First-principles data

HPO3 (P212121) by r²SCAN+rVV10 => E_form -1.91 eV/atom; vs experiment: HPO3 (phase not stated): formation enthalpy = -955 kJ/mol, or -1.98 eV/atom (298 K, relative to white phosphorus)
K2PtBr6 (P2_1/c) by r²SCAN+rVV10 => E_form -1.15 eV/atom; vs experiment: K2PtBr6 (Fm-3m): formation enthalpy = -1040 kJ/mol (single crystal, 298 K)
LiBaVO4 (Cc) by r²SCAN+rVV10 => E_form -2.92 eV/atom
TlFe(SeO4)2 (P-3m1) by r2SCAN => E_form -0.90 eV/atom
CrSn2 (C2/c), non-spin-polarized by PBE => E_form 0.15 eV/atom
Be3SiB2 (Ia-3) by r²SCAN+rVV10 => E_form -0.06 eV/atom
LiSO3F (C2/m) by r²SCAN+rVV10 => E_form -1.96 eV/atom
Mg4Ni3O5(OH)2F2 (P3m1) by r²SCAN+U => E_form -2.23 eV/atom
HgI2 (I-43m) by r2SCAN => E_form -0.34 eV/atom; vs experiment: HgI2 (P42/nmc): formation enthalpy = -25.3 kcal/mol (298 K)
Tm2Ir2H3 (Im-3m) by r2SCAN => E_form -0.65 eV/atom
WOCl2 (C2/m) by r²SCAN+rVV10 => E_form -1.53 eV/atom; vs experiment: WOCl2 (phase not stated): formation enthalpy = -648 kJ/mol, or -1.68 eV/atom (298 K)
FeInF6 (Imma) by r²SCAN+U => E_form -2.70 eV/atom
La5Cr3Tc3O18 (P1) by r2SCAN => E_form -2.81 eV/atom
LiMnO2 (Cm) by r2SCAN => E_form -2.18 eV/atom; vs experiment: LiMnO2 (Pmmn): formation enthalpy = -839.4 kJ/mol (powder, 300 K)
KLaTcO4 (C2/m) by r2SCAN => E_form -2.51 eV/atom
Cr3GaC (Pm-3m), non-spin-polarized by r2SCAN => E_form 0.20 eV/atom
FrCsPdBr4 (C2/m) by r²SCAN+rVV10 => E_form -1.37 eV/atom
Zr6RuCdZn (P-6) by r2SCAN => E_form -0.21 eV/atom
Pt3Zn2S2 (R-3m) by r2SCAN => E_form -0.42 eV/atom
AgHgAsTe3 (Cc) by r²SCAN+rVV10 => E_form -0.06 eV/atom
Mn3Ni2PtAs3 (I-4m2) by r2SCAN => E_form -0.44 eV/atom
CaPt3GeB (P6/mmm), no spin by r2SCAN => E_form -0.69 eV/atom
KFeAsO4 (R-3) by r²SCAN+U => E_form -1.76 eV/atom
Rb3U4O13 (Cmcm) by r²SCAN+U => E_form -2.96 eV/atom
ordered Ba0.5Sr0.5TiSe3 (C2) by r2SCAN => E_form -1.69 eV/atom
Na2Ni3MnO8 (C2/m) by r2SCAN => E_form -1.49 eV/atom
pyrochlore Mn2In2O7 by r2SCAN => E_form -1.95 eV/atom
Cs2GdCl5 (Cmcm) by r²SCAN+rVV10 => E_form -2.55 eV/atom
TmNi3Be2 (P6/mmm) by PBE => E_form -0.50 eV/atom
MgCr2S4 (Fd-3m) by PBE => E_form -0.93 eV/atom
β-Cr2N (P-31m), no spin by PBE => E_form -0.39 eV/atom; vs experiment: Cr2N (P-31m): formation enthalpy = -30.5 kcal/mol (298 K)
Cs3Cl3F4 (I4/mcm) by r2SCAN => E_form -1.88 eV/atom